{"formula": "SiC (silicon carbide)", "sg": "No. 187", "xc": "PW91", "formation energy [eV/atom]": 1.09, "experimental value": "SiC (cubic, beta, F-43m): formation enthalpy = -65.3 kJ/mol (298.15 K)"}
{"formula": "Ba2RuSnO6", "sg": "No. 123", "xc": "HSE", "largest spin moment on one atom [μB]": 1.471}
{"formula": "hexagonal zinc selenide", "xc": "r²SCAN", "lattice constant a [Å]": 3.999, "lattice constant c [Å]": 6.571, "density [g/cm³]": 5.267, "mean distance to the nearest neighbour [Å]": 2.453, "experimental value": "a = 4.003, c = 6.54 Å (single crystal), density = 5.266 g/cm³ (wurtzite)"}
{"formula": "beta-tin silicon", "sg": "No. 141", "case": "+1.5% axial strain in the [110] direction", "xc": "GGA-PBEsol", "mean transverse strain [%]": -0.436}
{"formula": "Cd2SSe", "sg": "No. 156", "xc": "PBE0@PBE", "calculated smallest direct gap [eV]": 2.132}
{"formula": "SnGe2SiO8", "sg": "No. 12", "case": "(001) in-plane biaxial strain of -3%", "xc": "PBE0@PBE", "calculated smallest direct gap [eV]": 5.501}
{"formula": "PbHgSe2", "case": "nanosheet, isotropic in-plane strain of +0.75%", "xc": "r²SCAN", "remark": "doubtful", "ionization potential [eV]": 6.22}
{"formula": "HfZrSi2O8", "sg": "No. 38", "xc": "SCAN", "hole mass (harmonic mean over directions) [m_e]": 1.485}